Q: What does r²SCAN-L give for Pd7GaAs2Te2 [I4/mmm]?
A: The mean density of states in a window of roughly ±0.4 eV centred on E_F is 0.358 states/eV per atom.

Q: What does OFR2 give for In3NiPt2La3 (10-10) [P-62m] (19.7 Å film)?
A: The vacuum work function is 2.79 eV.

Q: What does LAK give for RhOsSr2O6 [R-3]?
A: The magnetization M is 0.30 μB/atom.

Task: estimate the PET-OMat-S (machine-learned potential) result for the (101) surface of V8Sn [I4/mmm] (5.8 Å film).
Answer: specific surface energy 2.21 J m-2

Task: estimate the r2SCAN result for Hf3Ti3TeS5Se6 [P31m] (close pair) (remark: doubtful: it includes the strain energy of another functional's geometry).
Answer: pair interaction energy (negative = attractive) 0.013 eV

Task: estimate the LDA result for the (110) surface of Heusler TiCo2Al [Fm-3m] (4.1 Å film).
Answer: vacuum work function 4.59 eV

Task: estimate the HSE06 result for the (001) surface of Sc2InN3 [Cmcm] (6.8 Å film).
Answer: mean distance to the closest neighbouring atom 2.208 Å, distance between the top and bottom atomic planes of the slab 4.612 Å and minimum distance between any two atoms 2.171 Å

Q: What does vdW-DF-cx give for FeGeOSe [Pca2_1] (remark: not the ground state)?
A: The magnetization M is 1.00 μB/atom.

Task: estimate the LDA result for a sheet of Sn2GeS2Se4.
Answer: conduction band minimum below the vacuum level 5.69 eV

Task: estimate the PBEsol result for Zn2HgS3 [P3m1].
Answer: calculated minimum direct energy gap 0.659 eV

Q: What does WC give for Zn3Cu2Rh2 (0001) [R-3m] (18.1 Å film) (remark: doubtful: it includes the strain energy of another functional's geometry)?
A: The specific surface energy is 1.59 J m-2.

Task: estimate the PBEsol result for Ni2Sc3Mg (101) [P4/mmm] (9.1 Å film).
Answer: vacuum work function 3.71 eV

Q: What does HSE06 give for FrNa2Li3P2 [R-3m]?
A: The formation energy from the elements is -0.43 eV/atom.

Task: estimate the HSE06 result for In2CuAgSe4 (100) [I-42m] (14.8 Å film) (remark: doubtful: it includes the strain energy of another functional's geometry).
Answer: specific surface energy 0.77 J m-2

Task: estimate the PBEsol+SOC result for FeCuSr2O3S (100) [P4/nmm] (3.8 Å film) (remark: doubtful: a reported test of magnetic order or of stability may not show what is said of it).
Answer: calculated band-gap energy 0.00 eV

Task: estimate the PBEsol result for a neutral O vacancy (site 5 of 5) in Sr4Ti4O11 [Pmm2] (38-atom cell).
Answer: mean density of states in a window of roughly ±0.4 eV centred on E_F 0.347 states/eV per atom, spin polarisation in the vicinity of the Fermi level 8.52 % and highest spin moment of any atom 0.203 Bohr magnetons

Task: estimate the PBEsol result for Nb2Ta2CN3 (11-20) [P-3m1] (4.6 Å film).
Answer: vacuum work function 4.16 eV

Task: estimate the PBEsol result for Fe3MnSi4 [R3].
Answer: mean density of states in a window of roughly ±0.4 eV centred on E_F 0.861 states/eV per atom, spin polarisation in the vicinity of the Fermi level -7.86 % and highest spin moment of any atom 0.495 Bohr magnetons

Task: estimate the r2SCAN result for AlRh2Mo (110) [P4/mmm] (9.9 Å film).
Answer: vacuum work function 4.61 eV

Task: estimate the LDA result for Cr3Ge [Pm-3n].
Answer: mean density of states in a window of roughly ±0.4 eV centred on E_F 0.733 states/eV per atom

Task: estimate the r2SCAN result for a cadmium substitutional on zinc in ZnMg2Sb2 [P3m1] (1 in 9).
Answer: substitution energy -0.08 eV

Q: What does r2SCAN give for GaRuY [P-6m2]?
A: The mean density of states in a window of roughly ±0.4 eV centred on E_F is 0.610 states/eV per atom.

Task: estimate the HSE06 result for Bi substituting for Te in Sc2Se2Te [Immm] (1 in 9).
Answer: substitution energy 2.11 eV

Q: What does PBEsol give for Mo5Nb4 [P-3m1]?
A: The mean density of states in a window of roughly ±0.4 eV centred on E_F is 0.555 states/eV per atom.

Q: What does PBEsol give for a neutral manganese-site vacancy (14-fold site) in Ga4Mn3 [R-3m] (28-atom cell, Ga-rich)?
A: The formation energy E_f is 0.84 eV.

Q: What does TM give for Rh6Co2Ru [Immm] (remark: doubtful: it includes the strain energy of another functional's geometry)?
A: The formation energy from the elements is 0.09 eV/atom.

Q: What does r2SCAN give for HfTa2AlC4 [P1]?
A: The mean density of states in a window of roughly ±0.4 eV centred on E_F is 0.168 states/eV per atom.

Task: estimate the r2SCAN result for MoBi2O6 [Aea2].
Answer: volume per atom 14.1 Å³/atom
Measurements on MoBi2O6 (Pca21) find a volume of 13.59 Å³/atom (diffraction).

Q: What does PET-OMat-S (machine-learned potential) give for a neutral Ni vacancy in NiCuAl4 [P-3m1] (24-atom cell, from the pure elements)?
A: The formation energy E_f is 1.58 eV.

Task: estimate the vdW-DF2 result for IrRuBaGe2 (100) [I-4m2] (17.1 Å film).
Answer: mean density of states in a window of roughly ±0.2 eV centred on E_F 0.476 states/eV per atom

Q: What does r2SCAN give for Al3Cu2PdZr3 [P31m]?
A: The unit-cell edge length a is 6.586 Å and the lattice parameter c is 4.050 Å.

Q: What does r2SCAN give for neutral interstitial carbon in Pd4MgBa2Sb3 [P-4m2] (30-atom cell)?
A: The maximum change in position of a host atom is 0.381 Å.